Computed values

Q: What does DFT (r2SCAN) give for tetragonal La2BiO2 in No. 139?
A: The lattice parameter along the a axis is 4.077 Å and the c is 14.25 Å.
In the lab, La2BiO2 (I4/mmm) shows a = 4.084 Å (powder).

Task: estimate the DFT-PBEsol result for a substitutional Mn impurity at the Cu site (Mn_Cu) in monoclinic La2Pd2Cu in No. 12 (sublattice concentration 1/6).
Answer: substitution energy E_sub 0.81 eV

Task: estimate the hybrid DFT (HSE06) result for a substitutional S impurity at the Se site (S_Se) in tetragonal Be2SeTe in No. 115 (sublattice concentration 1/16).
Answer: lattice parameter along the a axis 3.811 Å, c 5.376 Å, average nearest-neighbor distance at the 4-coordinate dopant site 2.175 Å and relative change in volume per atom -0.503 %

Q: What does DFT-PBEsol give for V2Se3 in P21/m?
A: The electronic DOS in a window of about ±0.2 eV centered on the Fermi energy is 0.679 states/eV per atom, the isotropic shear modulus μ (Hill approximation) is 55.38 GPa, the aggregate Young's modulus Y (VRH) is 136.6 GPa, the Poisson's ratio (Hill) is 0.233, the polycrystalline longitudinal sound velocity is 4.923 km/s and the transverse sound velocity v_t of the polycrystalline aggregate is 2.903 km/s.

Q: What does hybrid DFT (HSE06) give for the (001) facet of orthorhombic Nb6Mo5Rh in No. 71 (thickness t = 20.3 Å)?
A: The theoretical VBM–CBM gap is 0.00 eV.

Q: What does r2SCAN+rVV10 give for a substitutional Li impurity at the Pd site (Li_Pd) in cubic PdAl in No. 198 (sublattice concentration 1/16) (remark: doubtful)?
A: The substitution energy E_sub is 1.31 eV.

Q: What does DFT (LDA) give for the (001) facet of orthorhombic TaRh2 in No. 63 (thickness t = 7.8 Å)?
A: The electronic DOS in a window of about ±0.2 eV centered on the Fermi energy is 0.794 states/eV per atom.

Task: estimate the hybrid DFT (HSE06) result for the (10-10) facet of trigonal Ca6Sn2O in No. 164 (thickness t = 11.9 Å).
Answer: theoretical direct gap E_g,dir 0.607 eV

Task: estimate the DFT (r2SCAN) result for the (100) surface of CaCo2Si2N in I4/mmm (5.5 Å film).
Answer: nearest-neighbor distance averaged over all atoms 1.998 Å, film thickness t from the outermost nuclear positions 3.851 Å and closest atom–atom distance 1.688 Å

Q: What does DFT-PBEsol give for monoclinic AgVF6 in No. 12 (remark: doubtful)?
A: The conduction-band effective mass is 2.97 m_e.

Task: estimate the rev-vdW-DF2 result for triclinic K2SnSeTe in No. 2.
Answer: theoretical widest gap in the density of states around E_F 0.859 eV and theoretical HOMO-LUMO gap 0.859 eV

Q: What does MS-PBEl give for triclinic Be4Si4SbNAs6 in No. 1?
A: The theoretical VBM–CBM gap is 0.24 eV.

Q: What does DFT (r2SCAN) give for a neutral La vacancy in LaRhGa in P4/nmm (24-atom cell)?
A: The electronic DOS in a window of about ±0.4 eV centered on the Fermi energy is 0.629 states/eV per atom.

Task: estimate the DFT-PBEsol result for a substitutional Al impurity at the Sn site (Al_Sn) (next to 3 Si and 1 Sn) in monoclinic Sn3Ge2Si7 in No. 8 (16.7% Al doping).
Answer: electronic DOS in a window of about ±0.4 eV centered on the Fermi energy 0.123 states/eV per atom

Q: What does MVS give for triclinic CuClI in No. 2?
A: The electronic DOS in a window of about ±0.2 eV centered on the Fermi energy is 0.569 states/eV per atom.

Q: What does DFT (LDA) give for the (001) facet of orthorhombic Rb2SbF5 in No. 63 (thickness t = 16.9 Å)?
A: The ionization energy is 6.58 eV.

Task: estimate the rVV10 result for an isolated sheet of rhombohedral ZnPS3 in No. 148 (4 ML).
Answer: electron affinity (EA) 4.47 eV

Task: estimate the OFR2 result for a substitutional Si impurity at the As site (Si_As) (next to 1 Ga and 3 In) in rhombohedral In2Ga2BAs5 in No. 160 (5% Si doping).
Answer: electronic DOS in a window of about ±0.4 eV centered on the Fermi energy 0.102 states/eV per atom

Task: estimate the SG4 result for the (100) surface of SrLa2Sn2 in P4/mbm (13.5 Å film) (remark: doubtful: it includes the strain energy of another functional's geometry).
Answer: surface energy per unit area 1.06 J/m^2

Q: What does DSH give for tetragonal BaLa2S4 in No. 122?
A: The theoretical widest gap in the density of states around E_F is 3.355 eV and the theoretical HOMO-LUMO gap is 3.355 eV.

Task: estimate the PET-MAD-S 1.6 (machine-learned potential) result for BaCuSi in P213.
Answer: bulk modulus 57 GPa

Q: What does r2SCAN+SOC give for a substitutional Ag impurity at the Ru site (Ag_Ru) (site 1 of 2) in monoclinic Ru3Rh2CoAl6 in No. 12 (sublattice concentration 1/6)?
A: The electronic DOS in a window of about ±0.4 eV centered on the Fermi energy is 0.228 states/eV per atom.

Task: estimate the DFT (LDA) result for a neutral Al-on-As antisite (Al_As) (next to 2 Al and 2 In) in tetragonal InAl4P2As3 in No. 119 (supercell size: 30 atoms, reference: pure elements) (remark: doubtful: it includes the strain energy of another functional's geometry).
Answer: formation energy 2.87 eV

Q: What does PBEsol+SOC give for a substitutional W atom (W_Ni) in cubic Ni in No. 225 (sublattice concentration 1/27)?
A: The largest single-site spin moment (m_max) is 0.580 μB and the max. abs. orbital moment on a single atom is 0.044 μB.